Ba3CrF10 (Cmcm, no. 63) / PBE+U / E_f -3.6 eV atom⁻¹
ZrNb4VN6 (P3m1, no. 156) / PBEsol / unit-cell parameter a 3.088 angstrom / length of lattice vector c 15.04 angstrom / crystallographic density D_x 7.989 g/cm^3 / mean nearest-neighbor separation 2.164 angstrom / shortest Nb–X distance (X in the first shell) 2.181 angstrom / longest Nb–neighbour distance in the first coordination sphere 2.200 angstrom
Al4PAs3 (Cm, no. 8), cell parameters taken from Ga4PAs3 / r2SCAN (remark: doubtful) / electron effective mass 0.36 mₑ
GaAl7As8 (P-4m2, no. 115), +3% (001) biaxial strain / PET-OMat-S+D3(BJ) (machine-learned potential) / cell volume per atom 23 Å^3/atom
Sn4S2SeTe (Pmmm, no. 47) / PET-OMAD-S (machine-learned potential) / cell volume per atom 26 Å^3/atom
Pt2SnSi (Pmn21), +2% biaxial strain in the (001) plane / r2SCAN (remark: doubtful) / strain-induced change in total energy 9.082 meV atom⁻¹
In2Al3P3As2 (R3m), +1.6% biaxial strain in the (0001) plane / GFN1-xTB (tight binding) / cell volume per atom 24 Å^3/atom
Si2GeSn (P-4m2), +1.6% uniaxial strain along [110] / LAK / calculated lowest direct band-gap energy E_dir 0.732 eV
FeCo2Ni3 (C2/m, no. 12) / PBE / magnetic moment per atom 1.3 Bohr magnetons per atom
InAlO3 (R3c, no. 161), uniaxially strained by -0.75% along [1-100] / PET-OMAD-S (machine-learned potential) / cell volume per atom 10 Å^3/atom
Fe2PtPd3Ni2 (Pmm2), +0.8% biaxial strain in the (001) plane / PBEsol / near-Fermi-level density of states (DOS, window half-width ≈ 0.2 eV) 0.862 states/eV per atom / spin polarization near E_F -58.00 % / max. atomic spin moment m_s 3.134 μB / strain-induced change in total energy 1.233 meV atom⁻¹ / half-trace of the in-plane stress tensor (compression negative) 1.990 GPa
LiC (Immm, no. 71), -1.5% (100) biaxial strain / PBE / electron effective mass 0.60 mₑ
Ba4ZrSnO8 (C2/m, no. 12) / WC / E_f -3.0 eV atom⁻¹
zirconium orthosilicate (Cmmm, no. 65) / GW (G0W0 from LDA) / calculated lowest direct band-gap energy E_dir 3.390 eV
TiZrN2 (P4/mmm, no. 123) / PET-MAD-S 1.6 (machine-learned potential) / lowest ω_opt(Γ) (< 0 if imaginary) 197.5 cm⁻¹
Cd2SSe (P3m1, no. 156), -2.4% (0001) biaxial strain / PBE / cell volume per atom 27 Å^3/atom
K2TaNbS6 (R3m, no. 160), 4 GPa / r2SCAN / cell volume per atom 22 Å^3/atom
WCrO6 (P4/mmm) / revPBE (remark: without LO-TO splitting) / highest-frequency Γ mode without LO–TO splitting 836 cm⁻¹
cadmium gallate (Cc, no. 9), cell parameters taken from PbGa2O4 / HSE06@PBE / calculated lowest direct band-gap energy E_dir 2.956 eV [expt.: unstrained CdGa2O4 (Fd-3m): band gap = 3.5 eV (powder, diffuse reflectance)]
Y2HgZrO6 (P21/c, no. 14) / MACE-MPA-0+D3(BJ) (machine-learned potential) / cell volume per atom 15 Å^3/atom
FeNiO2 (P3m1, no. 156) / revPBE / near-Fermi-level density of states (DOS, window half-width ≈ 0.4 eV) 0.697 states/eV per atom / spin polarization near E_F -78.62 % / max. atomic spin moment m_s 3.639 μB
epsilon-iron monosilicide (P213, no. 198) / LAK / bulk modulus B_0 243 GPa [expt.: bulk modulus = 172 GPa (B20, powder, X-ray diffraction in multianvil apparatus)]
V3Cu3O8 (R-3m, no. 166) / PBE+U / cell volume per atom 11 Å^3/atom
HfMoS5 (Pm, no. 6) / PBE / near-Fermi-level density of states (DOS, window half-width ≈ 0.2 eV) 0.412 states/eV per atom